DFT results

| formula | space group | method | remark | formation energy [eV/atom] | experiment |
|---|---|---|---|---|---|
| Bi6 In5 Tl1 | P-4m2 | DFT-PBEsol | - | -0.01 | - |
| In1 O3 Sc1 | R32 | DFT-PBE | - | -2.52 | - |
| AlB2-type CaGa2 | P6/mmm | DFT (r2SCAN) | - | -0.58 | CaGa2 (P63/mmc): formation enthalpy = -116 kJ/mol (give or take 0.05, at 298 K, by liquid-gallium solution calorimetry) |
| Fe1 Ge1 V6 | Pm-3 | DFT-PBE | - | -0.24 | - |
| Mo1 O6 W1 | P21/m | revTPSS | doubtful: it includes the strain energy of another functional's geometry | -1.85 | - |
| O5 Sb1 Ta1 | Pm | SevenNet-l3i5 (machine-learned potential) | doubtful | -2.02 | - |
| YInN2 | R-3m | WC | - | -0.86 | - |
| Al2 As1 Sb1 | P3m1 | DFT-PBEsol | - | -0.23 | - |